First-principles data

A neutral Se vacancy (site 2 of 6) in a sheet of Bi3SbSe6 (20-atom cell) was studied in LDA, where its vertical distance between the top and bottom atoms equals 6.852 Å, its average outward displacement of the defect's nearest neighbors equals -0.055 Å and its max. displacement of host atoms equals 0.158 Å. Si substituting for As (6-fold site) in a sheet of As2Te3 (1 in 12) was studied in PBEsol, where its unit cell dimension a equals 3.956 Å, its unit-cell parameter b equals 9.899 Å, its vertical distance between the top and bottom atoms equals 6.042 Å, its average nearest-neighbor distance at the 6-coordinate dopant site equals 2.747 Å and its areal strain based on area per atom equals -1.634 %. A (001) slab of HfO2 (about 8 Å thick, with tungsten in place of the outermost hafnium) was studied in RPBE, where its VBM depth below vacuum equals 3.7 eV. The (101) surface of Ta2Si [I4/mcm] (5.8 Å film) was studied in PET-OMat-S (machine-learned potential), where its surface formation energy equals 2.5 J/m². Within PBEsol, Ge_Si (site 2 of 3) in ordered Sn0.25Si0.75C [P3m1] (site fraction 1/12) is found to have a theoretical largest energy gap near the Fermi level of 1.011 eV and a theoretical HOMO-LUMO energy gap ΔE_HL of 1.011 eV. La_Ba in BaSrTiSnO6 [F-43m] (site fraction 1/4) was studied in PBEsol, where its theoretical largest energy gap near the Fermi level equals 3.442 eV and its theoretical HOMO-LUMO energy gap ΔE_HL equals 0.000 eV. Within non-SCC DFTB+LJ (tight binding), a sheet of BN [P-6m2] (1 layer) (remark: doubtful: it includes the strain energy of another functional's geometry) is found to have an energy of cleavage of 0.5 J/m². Within HSE06, a (110) slab of SrCaPBr (~9 Å thick, indexed on the ordered crystal's axes) is found to have a theoretical energy gap of 1.3 eV. Within RPBE+D3, the (111) facet of diamond (C) (H-terminated 14.4 Å slab) is found to have an E_vac − E_CBM of 0.9 eV. Within PBEsol, LiCaSb [P4/nmm] (biaxially strained by +1% in the ordered crystal's own (001) plane) is found to have a unit cell dimension a of 4.525 Å and a unit cell dimension c of 7.200 Å. Within PBEsol, neutral Va_Ge (6-fold site) in ordered Sn0.5Ge2.5N4 [F-43m] (28-atom cell, μ_i = μ_i(pure element)) (remark: doubtful: it includes the strain energy of another functional's geometry) is found to have a formation enthalpy of 8.1 eV. Within Stillinger-Weber (force field), an atomically thin sheet of ordered W0.5Mo0.5Te1.5Se0.5 is found to have a mixing energy relative to isostructural WMoSe4 and WMoTe4 sheets of 43.19 meV/atom. Within PBE, the (110) facet of In [Fm-3m] (8.5 Å thick film) is found to have an average distance from each atom to its closest neighbor of 3.244 Å, an extent of the slab's atomic coordinates along the surface normal of 6.412 Å and a shortest interatomic contact of 3.206 Å. Pd was studied in PBEsol, where its VRH shear modulus G equals 52.09 GPa, its aggregate Young's modulus Y (VRH) equals 144.2 GPa, its C11 equals 244.7 GPa, its C12 equals 187.5 GPa, its C44 equals 77.73 GPa and its direction-averaged ω_p equals 7.426 eV. In the lab, it shows a shear modulus of 44 GPa (ultrasonic pulse-echo overlap), a Young's modulus of 112 GPa (fcc, 298 K), a C11 of 227.1 GPa (single crystal, 300 K), a C12 of 176.1 GPa (0 K, adiabatic), a C44 of 72 GPa (fcc, 300 K) and a plasma energy of 5.5 eV. Within PBEsol, the (010) facet of TiRuO4 [Cmmm] (6.6 Å thick film) (remark: doubtful) is found to have a vacuum work function of 5.6 eV. The (001) surface of Ti2NbCN2 [Immm] (13.7 Å film) was studied in SevenNet-l3i5 (machine-learned potential), where its surface formation energy equals 2.1 J/m². Within PBEsol, the (10-10) surface of wurtzite InAs [P63mc] (3.7 Å film) is found to have a VBM depth below vacuum of 5.1 eV. When InAs (F-43m) is measured, the ionisation energy is 5.3 eV (photoemission threshold). TiNbO4 [P-42_1m] was studied in PBE (remark: doubtful: it includes the strain energy of another functional's geometry), where its formation energy from the elements equals -2.8 eV atom⁻¹. The (11-20) facet of InScZnO4 [R3m] (6.8 Å thick film) was studied in PBE (remark: doubtful: it includes the strain energy of another functional's geometry), where its surface formation energy equals 1.1 J/m². Within LDA, the (11-20) surface of Cd3Zn2S3Se2 [R3m] (6.1 Å film) is found to have an E_vac − E_CBM of 4.1 eV. ZnSe2O5 [Pbcn] was studied in PBE0@PBE, where its theoretical largest energy gap near the Fermi level equals 5.008 eV and its theoretical HOMO-LUMO energy gap ΔE_HL equals 5.008 eV. The (100) surface of In2AlN3 [Cmc21] (15.4 Å film) was studied in HSE06@PBE, where its VBM depth below vacuum equals 6.0 eV. Within r2SCAN, Sn substituting for Sb (site 2 of 2) in GeSb2Te4 [R3m] (1 in 8) (remark: doubtful: it includes the strain energy of another functional's geometry) is found to have a ΔE_sub of -0.3 eV. A (111) film of IrSi2 (about 10 Å thick, with Al for the outermost Si) was studied in WC+SOC, where its theoretical energy gap equals 0.0 eV. Within HSE06, a sheet of ZrSnS4 [P2/m] (1 layer) is found to have an E_vac − E_CBM of 6.0 eV. ZrCl [R-3m] was studied in optB88-vdW, where its avg. Fermi velocity v_F equals 2.251 10⁵ m/s. A sheet of 3R-TaS2 [R3m] (4 layers) was studied in PBE+D3(BJ), where its average distance from each atom to its closest neighbor equals 2.468 Å, its vertical distance between the top and bottom atoms equals 21.06 Å and its average spacing between adjacent layers equals 5.972 Å. Within rigid-ion Morse (force field), TiZr2SiO8 [C2/m] is found to have a K_0 of 266 GPa. Neutral Ti_i in Ti2BSn [P6_3/mmc] (32-atom cell, μ_i = μ_i(pure element)) was studied in SCAN (remark: doubtful: it includes the strain energy of another functional's geometry), where its formation enthalpy equals 4.8 eV. PtSeTe [P3m1] was studied in PBE, where its formation energy from the elements equals -0.4 eV atom⁻¹. The (010) facet of ordered GaP0.25As0.25Sb0.5 [Cm] (8.3 Å thick film) was studied in HSE06@PBE, where its theoretical energy gap equals 1.4 eV. Within PBEsol, the (010) facet of HfSiO4 [Cmmm] (9.8 Å thick film) is found to have a VBM depth below vacuum of 6.8 eV.